Simulation summary

| formula | symmetry | system | functional | remark | result | experimental value |
|---|---|---|---|---|---|---|
| MnTe (manganese(II) telluride) | No. 136 | - | PBEsol | not the ground state; without LO-TO splitting | top zone-centre optical mode 199 cm-1 | MnTe (F-43m): highest zone-centre phonon 190 cm⁻¹ (film, 17 K, Raman scattering) |
| LiAgGa2S4 | I-42m | +2.4% biaxial strain in the (001) plane, other dimensions held | HSE06 | without LO-TO splitting | top zone-centre optical mode 342 cm-1 | - |
| intermetallic TaRu3Al2 | No. 65 | - | WC | - | computed Eg 0.0 eV | - |
| intermetallic Mg3TiRh4 | No. 123 | - | AM05 | - | mean atomic volume 14 Å3/atom | - |